Simulation summary

At the GGA-PBE level, MAX-phase GaTi2N shows an isotropic shear modulus of 110 GPa, an isotropic Young's modulus of 267 GPa, an isotropic Poisson's ratio of 0.218, an elastic constant C11 of 299 GPa, an elastic constant C12 of 77.2 GPa and an elastic constant C13 of 97.7 GPa.
At the RPBE level, molybdenum shows an isotropic shear modulus of 116 GPa, an isotropic Young's modulus of 300 GPa, an isotropic Poisson's ratio of 0.300, an elastic constant C11 of 448 GPa, an elastic constant C12 of 152 GPa and an elastic constant C13 of 152 GPa. In experiments on it, the shear modulus is 122.9 GPa (300 K, Hill average from single-crystal stiffnesses), the Young's modulus is 324 GPa (bcc), the Poisson's ratio is 0.307, the C11 is 441 GPa (bcc, single crystal, 300 K, adiabatic) and the C12 is 179 GPa (single crystal).
According to MS2, Tl2SeO4 [Pnma] (remark: it relaxed far from the starting structure) has an isotropic shear modulus of 7.94 GPa, an isotropic Young's modulus of 21.7 GPa, an isotropic Poisson's ratio of 0.370, an elastic constant C11 of 42.8 GPa, an elastic constant C12 of 18.8 GPa and an elastic constant C13 of 22.5 GPa.
According to r²SCANh, cubic BAs [F-43m] has an isotropic shear modulus of 141 GPa, an isotropic Young's modulus of 319 GPa, an isotropic Poisson's ratio of 0.133, an elastic constant C11 of 297 GPa, an elastic constant C12 of 68.7 GPa and an elastic constant C13 of 68.7 GPa. In the lab, it shows a shear modulus of 128 GPa (zincblende, single crystal, averaged), a Young's modulus of 388 GPa (cubic, single crystal), a Poisson's ratio of 0.22 (cubic), a C11 of 285 GPa (cubic, single crystal, 298 K) and a C12 of 76 GPa (single crystal, 295 K, picosecond interferometry).
At the vdW-DF-cx level, CsCl-type TlBr [Pm-3m] shows an isotropic shear modulus of 12.0 GPa, an isotropic Young's modulus of 31.3 GPa, an isotropic Poisson's ratio of 0.302, an elastic constant C11 of 43.4 GPa, an elastic constant C12 of 17.8 GPa and an elastic constant C13 of 17.8 GPa. In the lab, it shows a shear modulus of 8.9 GPa, a Young's modulus of 24 GPa, a Poisson's ratio of 0.323 (CsCl type, single crystal, 298 K, Hill average of single-crystal constants, ultrasonic pulse), a C11 of 37.8 GPa (cubic, single crystal, 293 K) and a C12 of 14.8 GPa (cubic, single crystal, 298 K).
According to r²SCANh, tetragonal zircon bismuth vanadate [I41/amd] has an isotropic shear modulus of 38.9 GPa, an isotropic Young's modulus of 106 GPa, an isotropic Poisson's ratio of 0.362, an elastic constant C11 of 210 GPa, an elastic constant C12 of 48.8 GPa and an elastic constant C13 of 93.8 GPa.
According to DFT-LDA, rhodium triarsenide [Im-3] has an isotropic shear modulus of 82.3 GPa, an isotropic Young's modulus of 206 GPa, an isotropic Poisson's ratio of 0.252, an elastic constant C11 of 259 GPa, an elastic constant C12 of 78.6 GPa and an elastic constant C13 of 78.6 GPa.
According to DFT-LDA, lithium metagermanate [Cmc21] has an isotropic shear modulus of 43.5 GPa, an isotropic Young's modulus of 111 GPa, an isotropic Poisson's ratio of 0.273, an elastic constant C11 of 139 GPa, an elastic constant C12 of 53.8 GPa and an elastic constant C13 of 56.2 GPa.
At the r²SCAN+D3 level, famatinite-type Cu3SbSe4 shows an isotropic shear modulus of 23.8 GPa, an isotropic Young's modulus of 64.0 GPa, an isotropic Poisson's ratio of 0.345, an elastic constant C11 of 89.0 GPa, an elastic constant C12 of 59.2 GPa and an elastic constant C13 of 58.9 GPa. As measured, it has a shear modulus of 19 GPa (298 K), a Young's modulus of 53 GPa (298 K) and a Poisson's ratio of 0.3 (polycrystal, 96.6% dense, 295 K, from measured sound velocities).
At the HSEsol level, antifluorite diberyllium boride shows an isotropic shear modulus of 110 GPa, an isotropic Young's modulus of 266 GPa, an isotropic Poisson's ratio of 0.209, an elastic constant C11 of 260 GPa, an elastic constant C12 of 99.0 GPa and an elastic constant C13 of 99.0 GPa. Experiment gives Be2B (Fm-3m) a shear modulus of 123 GPa (ceramic, ultrasonic velocity).
According to revPBE+D3, rhodium has an isotropic shear modulus of 178 GPa, an isotropic Young's modulus of 443 GPa, an isotropic Poisson's ratio of 0.247, an elastic constant C11 of 467 GPa, an elastic constant C12 of 205 GPa and an elastic constant C13 of 205 GPa. In the lab, Rh (Fm-3m) shows a shear modulus of 147.1 GPa (fcc), a Young's modulus of 378 GPa (fcc, 293 K, dynamic), a Poisson's ratio of 0.26 (polycrystal, 295 K), a C11 of 413 GPa (single crystal) and a C12 of 194 GPa (fcc, 300 K).
At the GGA-PBE level, FeGe(OH)6 [P1] shows an isotropic shear modulus of 46.5 GPa, an isotropic Young's modulus of 116 GPa and an isotropic Poisson's ratio of 0.243.
According to r²SCAN, B2 CdTm has an isotropic shear modulus of 32.8 GPa, an isotropic Young's modulus of 84.4 GPa, an isotropic Poisson's ratio of 0.289, an elastic constant C11 of 88.7 GPa, an elastic constant C12 of 55.6 GPa and an elastic constant C13 of 55.6 GPa.
According to vdW-DF3-opt2, mullite-type Mn2BiO5 has an isotropic shear modulus of 73.0 GPa, an isotropic Young's modulus of 189 GPa, an isotropic Poisson's ratio of 0.293, an elastic constant C11 of 177 GPa, an elastic constant C12 of 108 GPa and an elastic constant C13 of 98.8 GPa.
At the OFR2 level, skutterudite iridium triarsenide shows an isotropic shear modulus of 93.4 GPa, an isotropic Young's modulus of 232 GPa, an isotropic Poisson's ratio of 0.241, an elastic constant C11 of 286 GPa, an elastic constant C12 of 80.3 GPa and an elastic constant C13 of 80.3 GPa.
At the rev-vdW-DF2 level, holmium phosphate [I41/amd] shows an isotropic shear modulus of 66.6 GPa, an isotropic Young's modulus of 174 GPa, an isotropic Poisson's ratio of 0.309, an elastic constant C11 of 288 GPa, an elastic constant C12 of 30.8 GPa and an elastic constant C13 of 99.5 GPa. When it is measured, the Young's modulus is 170 GPa (polycrystal, 98% dense) and the Poisson's ratio is 0.299 (polycrystal, 98% dense).